When orthorhombic CsRbAu₂Se₂ (No. 38) is calculated with HSE06, the V/N is 36.7 Å3/atom.

We ran HSE06 on orthorhombic Hf₂Ti₂CN (No. 65) and found that its V/N is 14.1 Å3/atom.

We ran HSE06 on RbCeS2 (R-3m) (+1.2% uniaxial strain along [1-100]) and found that its V/N is 30.2 Å3/atom. Experimentally, unstrained RbCeS2 (R-3m) has a volume of 29.77 Å³/atom (293 K, diffraction).

When tetragonal YScTi (No. 107) is calculated with r²SCAN, the V/N is 24.6 Å3/atom.

We ran PET-OMAD-S (machine-learned potential) on hexagonal Hf₂S (No. 194) and found that its V/N is 18.9 Å3/atom.

We ran MACE-MPA-0 (machine-learned potential) on hexagonal YC₈ (No. 191) and found that its V/N is 10.5 Å3/atom.

When tetragonal CuNb₂Sb₃ (No. 115) (+1.5% uniaxial deformation along [001]) is calculated with vdW-DF2, the V/N is 22.7 Å3/atom.

We ran TM on cubic CaZrF₆ (No. 225) and found that its V/N is 19.5 Å3/atom.

When rhombohedral ZrV₂C₂ (No. 166) is calculated with vdW-DF-cx, the V/N is 11.7 Å3/atom.

When tetragonal Zr₄Se₃S (No. 107) is calculated with r²SCAN, the V/N is 20.2 Å3/atom.

When tetragonal MgZrZn (No. 129) is calculated with PET-MAD-S 1.6 (machine-learned potential) (remark: doubtful: it relaxed to a cell whose proportions differ from the given one's by over 8%), the V/N is 19.7 Å3/atom.

We ran EAM (force field) on orthorhombic Ta₄Cu (No. 69) (remark: doubtful: it relaxed to a cell whose proportions differ from the given one's by over 8%) and found that its V/N is 17.1 Å3/atom.

We ran HSE06 on Nb2CuCS2 (P3m1) (at 10 GPa) and found that its V/N is 13.8 Å3/atom.

We ran r²SCAN on tetragonal Zn₄As₂IBr (No. 82) and found that its V/N is 26.1 Å3/atom.

We ran GGA-PBEsol on rhombohedral Pb₃MgS₂Se₂ (No. 166) and found that its V/N is 24.9 Å3/atom.

When trigonal YAl₂Ge₂ (No. 164) is calculated with rev-vdW-DF2, the V/N is 21.1 Å3/atom. As measured, it has a volume of 20.52 Å³/atom (diffraction).

We ran PET-OMat-S (machine-learned potential) on orthorhombic In₂S (No. 63) (biaxially strained by -3% in the (001) plane) and found that its V/N is 24.9 Å3/atom.

When Ni3In (I4/mmm) is calculated with r²SCAN, the V/N is 12.6 Å3/atom.

When Cd4HgSSe4 (R3m) (-0.8% biaxial strain in the (0001) plane) is calculated with PET-MAD-S 1.6 (machine-learned potential), the V/N is 28.1 Å3/atom.

We ran LDA on orthorhombic In₄AlP₃Sb₂ (No. 44) and found that its V/N is 27.1 Å3/atom.

We ran r²SCAN on LaScP2 (P4/mmm) and found that its V/N is 23.8 Å3/atom.

When monoclinic KSnFI₂ (No. 11) is calculated with rVV10, the V/N is 32.1 Å3/atom.

When trigonal TiTa₃C₂ (No. 156) is calculated with LDA, the V/N is 13.2 Å3/atom.

We ran OFR2 on Ta5V (P4/mmm) and found that its V/N is 17.1 Å3/atom.

We ran PET-OMAD-S (machine-learned potential) on triclinic Sr₂MgMoO₆ (No. 2) and found that its V/N is 12.2 Å3/atom. Experimentally, it has a volume of 12.29 Å³/atom (diffraction).

We ran LDA on monoclinic In₂BAlSb₄ (No. 6) and found that its V/N is 28.0 Å3/atom.

When rhombohedral Sc₃Y₂Al₂N₇ (No. 166) is calculated with GGA-PBEsol, the V/N is 11.2 Å3/atom.

We ran PET-MAD-S 1.6 (machine-learned potential) on orthorhombic HfNbTa₂Ge₂ (No. 63) (at 10 GPa) and found that its V/N is 16.7 Å3/atom.

When hexagonal Mo₃Rh₂Ni (No. 187) is calculated with SevenNet-0 (machine-learned potential), the V/N is 14.5 Å3/atom.

We ran optPBE-vdW on tetragonal MgScCu (No. 107) and found that its V/N is 19.0 Å3/atom.

We ran r²SCAN on orthorhombic GeSi₅ (No. 44) (-1.5% uniaxial deformation along [010]) and found that its V/N is 20.3 Å3/atom.

When rhombohedral WAl₅ (No. 155) (+2.4% uniaxial deformation along [11̄00]) is calculated with r²SCAN, the V/N is 15.3 Å3/atom.